formula  symmetry  system  theory  calculated direct gap Eg,dir [eV]  expt.
half-Heusler ScAuSn  F-43m  at 4 GPa  HSEsol  1.826  -
InAl3PAs3  Pmm2  uniaxial strain ∥ [010]: -3%, transverse dimensions constant  r2SCAN+D3(BJ)-ATM  1.439  -
Cd2Be2SSe3  P3m1  -  evGW@r2SCAN  2.544  -
GaAl2B2N5  R3m  (0001)-plane biaxial strain: -0.75%  HSE06  5.038  -
IBrCl2  P-1  at 4 GPa  DD-r2SCANH  2.773  -
KRhSe2  R-3m  on the lattice of RbRhSe2  r2SCAN-L  1.063  -
Na2SiSeO6  R3  (11-20)-plane biaxial strain: +2.25%  r2SCAN+D4  3.621  -
SnGeSi2O8  Immm  -  MS0  3.243  -
Ga5P2Sb3  I-4m2  -  HSE06  0.836  GaP0.40Sb0.60 (alloy, zinc blende, F-43m): band gap = 1.04 eV (film, 300 K, spectroscopic ellipsometry)
BaSn2O3  C2/c  -  r2SCAN  1.872  -
KZn2BSe3Cl2  R32  -  N12  2.681  -
TiO2 (titanium dioxide)  R3m  -  HSE06+D3(BJ)  2.731  TiO2 (anatase, I41/amd): smallest direct gap = 3.5 eV